DFT results

formula & space group & case & functional & remark & result & measured \\
\hline
alpha-AgGaO$_2$ & R$\bar{3}$m, #166 & lead atom occupying a silver lattice site, substitution level 1/7 & mTASK & - & calculated max. energy gap near E$_F$ 1.679 eV; calculated energy gap between occupied and unoccupied states 0.000 eV & undoped AgGaO2 (3-layer polytype, R-3m): band gap 2.5 eV (powder, diffuse reflectance) \\
Cd$_2$GeAs$_4$ & Pnma, #62 & boron atom occupying a germanium lattice site, substitution level 1/4 & r2SCAN meta-GGA & doubtful & calculated max. energy gap near E$_F$ 0.321 eV; calculated energy gap between occupied and unoccupied states 0.000 eV & - \\
Pb$_3$Hf$_2$SnO$_9$ & P3m1, #156 & - & HSE06 hybrid DFT & - & calculated max. energy gap near E$_F$ 4.207 eV; calculated energy gap between occupied and unoccupied states 4.207 eV & - \\
AgTl$_2$AsSe$_4$ & P1, #1 & neutral arsenic-on-selenium antisite defect (site 3 of 4), 32-atom host supercell & HSE12s & - & calculated max. energy gap near E$_F$ 0.789 eV; calculated energy gap between occupied and unoccupied states 0.400 eV; M$_{tot}$ per cell 1 μ_B; maximum atom-resolved spin moment 0.242 μ_B & - \\